DFT results

PET-OMAD-S (machine-learned potential) gives TeP2 (space group P63/mmc) (remark: doubtful: it relaxed to a cell whose proportions differ from the given one's by over 8%) a volume of 23.4 Å³/atom. PET-MAD-S 1.6 (machine-learned potential) gives AuSbAsI (space group R3m, rhombohedral) a lowest optical phonon at the zone centre (negative if imaginary) of 49.09 cm⁻¹. PET-MAD-S 1.6+D3(BJ) (machine-learned potential) gives InGaAl4As6 (space group C222, orthorhombic) (+2.4% biaxial strain in the (001) plane) a volume of 23.9 Å³/atom. GGA-PBEsol gives FeTi2S4 (space group C2/m, monoclinic) a lattice constant a of 12.23 Å, a lattice constant b of 3.319 Å, a lattice constant c of 5.672 Å, a density of 4.528 g/cm³, a mean distance to the nearest neighbour of 2.294 Å and a β of the conventional cell of 117.0 °. When FeTi2S4 (C2/m) is measured, a = 12.943, b = 3.437, c = 5.953 Å (powder, on the paper's own axes) and the density is 3.95 g/cm³ (heideite). PET-OMat-S (machine-learned potential) gives cubic Ag2O (space group Pn-3m) a lowest optical phonon at the zone centre (negative if imaginary) of 29.78 cm⁻¹. SevenNet-0 (machine-learned potential) predicts that AuAlMn3O8 (space group Cm, monoclinic) (remark: doubtful: it relaxed to a cell whose proportions differ from the given one's by over 8%) has a bulk modulus of 90 GPa. AM05 gives KNi2Se2 (space group I4/mmm, tetragonal) (+2% biaxial strain in the (001) plane) a volume of 19.8 Å³/atom. In the lab, unstrained KNi2Se2 (I4/mmm) shows a volume of 20.49 Å³/atom (diffraction). PBE+D3 predicts that GaAlSe3 (space group Cm) (remark: doubtful: it includes the strain energy of another functional's geometry) has an energy of formation of -0.65 eV/atom. GGA-PBEsol predicts that Ba3Al2Si2 (space group Immm, orthorhombic) (+2% biaxial strain in the (010) plane) has a longest distance from Si to its first shell of neighbours of 2.560 Å and a strain normal to the (010) plane of -1.198 %. GGA-PBEsol gives scheelite-type lutetium orthovanadate (space group I4_1/a, tetragonal) a lattice constant a of 4.963 Å, a lattice constant c of 10.95 Å, a density of 7.138 g/cm³ and a mean distance to the nearest neighbour of 1.822 Å. In the lab, LuVO4 (zircon-type, I41/amd) shows a density of 6.266 g/cm³ (single crystal, 296 K, X-ray density, single-crystal X-ray diffraction). PET-OMAD-S (machine-learned potential) predicts that TiGe (space group F-43m) has a volume of 24.0 Å³/atom. GGA-PBE gives Al3SbAs2O12 (space group C2, monoclinic) an energy of formation of -1.95 eV/atom. PBE0 predicts that BAlSb2 (space group P-4m2, tetragonal) (+2.4% uniaxial strain along [110]) (remark: doubtful: the step to a band edge, which was taken from another method's bands, may not hold here) has a calculated band gap of 0.00 eV. GGA-PBEsol predicts that Zr2HfCN2 (space group I4/mmm, tetragonal) (remark: without LO-TO splitting) has a top optical phonon of 569 cm-1. GGA-PBEsol predicts that Sr2ZnN2 (space group I4/mmm, tetragonal) (remark: doubtful) has a static permittivity of 17.4. GLLB-SC predicts that low quartz (silica) has a mean electron mass of 0.54 m_e. As measured, SiO2 (amorphous) has an electron mass of 0.5 m_e (film, tunnelling effective mass, thermally grown thin oxide, Fowler-Nordheim tunnelling). PBEsol0 predicts that Pb2TiSnO6 (space group P4mm, tetragonal) (+1% uniaxial strain along [110]) has a calculated band gap of 2.94 eV. GGA-PBE gives NbPtS2Se2 (space group P2/m, monoclinic) a calculated band gap of 0.00 eV. PET-OMat-S (machine-learned potential) gives InGaAlSb3 (space group Imm2) (+3% shear strain between [010] and [100]) (remark: without LO-TO splitting) a top optical phonon of 305 cm-1. r²SCAN predicts that GaBiO4 (space group P3_121, trigonal) (remark: doubtful) has a hole mass (harmonic mean over directions) of 4.601 m_e. SCAN gives a nanosheet of Hf2TiS3Se3 (on the lattice of Hf2ZrS3Se3) an ionization energy of 6.10 eV. DFT-LDA gives Cs2AgYF6 (space group Fm-3m, cubic) (on the lattice of Cs2NaYF6) (remark: without LO-TO splitting) a top optical phonon of 569 cm-1. GGA-PBEsol gives CaBi2Pb (space group P4/mmm, tetragonal) (on the lattice of LaBi2Pb) a mean distance to the nearest neighbour of 3.434 Å and a mean distance from the Ca site to its 12 nearest neighbours of 3.490 Å. r²SCAN gives WSi2 (space group P4/mmm) a lowest optical phonon at the zone centre (negative if imaginary) of 207.7 cm⁻¹.